| Formula | Space group | experiment | Theory | Remark | Formation energy [eV/atom] |
|---|---|---|---|---|---|
| N2 Ti1 Zr1 | No. 187 | - | DFT (PBE) | doubtful: it includes the strain energy of another functional's geometry | -1.65 |
| Al1 As2 Sc1 | No. 156 | - | DFT-LDA | - | -0.62 |
| Cu1 Ni1 Sn1 | No. 107 | - | MACE-MPA-0 (machine-learned potential) | - | -0.04 |
| fluorite-type platinum dialuminide | - | formation enthalpy -252 kJ/mol, or -0.8706 eV/atom (quoted from the de Boer and Pretorius compilations) | SevenNet-0 (machine-learned potential) | - | -0.95 |
| SrMg2As2 | P-3m1 | - | vdW-DF-C09 | doubtful: it includes the strain energy of another functional's geometry | -1.05 |
| O2 Pt1 Sn1 | No. 166 | - | DFT (PBE) | doubtful: it includes the strain energy of another functional's geometry | -0.64 |
| Cu1 Ni1 | No. 141 | - | PET-OMat-S (machine-learned potential) | - | 0.03 |
| RhTe | P63/mmc | - | DFT (PBEsol) | doubtful | -0.33 |
| Al1 Cu3 | No. 187 | Al1 Cu3 (phase not stated): formation enthalpy -16.8 kcal/mol (298 K) | RPBE | - | -0.06 |
| cadmium selenide | No. 194 | CdSe (P63mc): formation enthalpy -32.6 kcal/mol, or -0.707 eV/atom (300 K) | r2SCAN meta-GGA | - | -0.61 |
| Ag1 Ni2 Sn1 | No. 225 | - | DFT-LDA | - | -0.10 |
| C1 Hf1 Ti1 W1 | No. 187 | - | WC | doubtful: it includes the strain energy of another functional's geometry | -0.29 |
| Ag2 Mo1 | No. 71 | - | WC | doubtful: it includes the strain energy of another functional's geometry | 0.59 |
| B1 V2 | No. 164 | - | PET-OMAD-S (machine-learned potential) | - | -0.21 |
| V3 Zr1 | No. 225 | - | WC | doubtful: it includes the strain energy of another functional's geometry | 0.18 |
| C2 Si1 W1 | No. 186 | - | PET-OMAD-S (machine-learned potential) | - | 0.29 |